| Crystal | Symmetry | Case | measured | Functional | Result |
|---|---|---|---|---|---|
| K1 O2 Sc1 | P63/mmc | at the lattice parameters of RbScO2 | - | DD-RSH-CAM | calculated smallest direct gap 6.741 eV |
| C4 Si3 Ti1 | Pmm2 | +1% (001) biaxial strain | - | r2SCAN | calculated smallest direct gap 1.814 eV |
| pyrochlore indium digermanate | - | - | In2Ge2O7 (C2/m): band gap 4.43 eV | HSE06 | calculated smallest direct gap 3.154 eV |
| SnBiO2Cl | I4mm | - | - | rev-vdW-DF2 | calculated smallest direct gap 1.582 eV |
| RbCuSe | I4/mmm | - | - | HSE06 | calculated smallest direct gap 2.327 eV; hole mass (harmonic mean over directions) 1.063 m_e |
| LaAgCdP2 | P3m1 | - | - | DD-r2SCANH | calculated smallest direct gap 1.615 eV |
| Al1 Ga1 In2 N4 | Pm | - | - | evGW0@r2SCAN | calculated smallest direct gap 1.455 eV |
| As3 Ga7 P3 Sb1 | R3m | under uniaxial strain of +2.4% in the [0001] direction | - | HSE06 | calculated smallest direct gap 0.365 eV |
| Al1 Ir1 Os1 Ti1 | F-43m | - | - | HLE17 | calculated smallest direct gap 0.320 eV |
| Ca4 H1 I1 N2 | R-3m | - | - | PBE0+SOC | calculated smallest direct gap 3.925 eV; shear modulus (Hill average) 37.24 GPa; Young's modulus (Hill average) 90.78 GPa; elastic constant C11 131.6 GPa; elastic constant C12 36.34 GPa; elastic constant C13 20.69 GPa |
| SrPdH6 | R-3m | -2.25% uniaxial strain along [0001], other dimensions held | - | HSE06 | calculated smallest direct gap 3.420 eV |
| lithium orthothiophosphate (Li3PS4) | I-43m | - | - | r2SCAN | calculated smallest direct gap 2.192 eV |
| As4 Br3 Cl1 Se4 | Cm | at the lattice parameters of Sb4Se4Br3Cl | - | HSE06+D3(BJ) | calculated smallest direct gap 1.397 eV |
| O9 Sr3 Ti2 Zr1 | P-3m1 | biaxially strained by +2.4% in the (0001) plane, cell otherwise fixed | - | HSE06 | calculated smallest direct gap 3.732 eV |
| Ba1 S3 Sn2 | P-3m1 | - | - | B3PW91 | calculated smallest direct gap 1.492 eV |
| Ca1 Mg1 Te2 | P4/mmm | - | - | HSE06 | calculated smallest direct gap 1.393 eV |
| Ba3 Cl2 I1 P3 Sr3 | Cm | -3.6% (001) biaxial strain | - | PBEsol | calculated smallest direct gap 1.096 eV |
| zinc gallium telluride (ZnGa2Te4) | R-3m | - | ZnGa2Te4 (defect chalcopyrite, I-4): band gap 1.35 eV (298 K, structure uncertain) | HSE06+D3(BJ) | calculated smallest direct gap 0.853 eV |
| As1 Be1 Na1 | P63/mmc | at the lattice parameters of NaBeSb | - | DD-r2SCANH | calculated smallest direct gap 2.116 eV |
| Cd1 Se6 Zn5 | P3m1 | at the lattice parameters of MgZn5Se6 | unstrained Cd1 Se6 Zn5 (alloy, F-43m): band gap 2.43 eV (295 K, free-exciton photoluminescence) | HSE06 | calculated smallest direct gap 2.062 eV |
| Al3 In1 P4 | Amm2 | - | - | TASK | calculated smallest direct gap 2.382 eV |
| Li2 S1 Se2 Si1 | Cmc21 | at the lattice parameters of Li2GeSSe2 | - | r2SCAN | calculated smallest direct gap 2.939 eV |
| Cu1 S2 Sc1 | I-42d | at the lattice parameters of CuInS2 | unstrained Cu1 S2 Sc1 (P3m1): smallest direct gap 2.3 eV (optical absorption) | HSE12s | calculated smallest direct gap 2.691 eV |
| Mg1 Se2 Zn1 | P-4m2 | +2.25% (001) biaxial strain | - | LDA | calculated smallest direct gap 1.605 eV |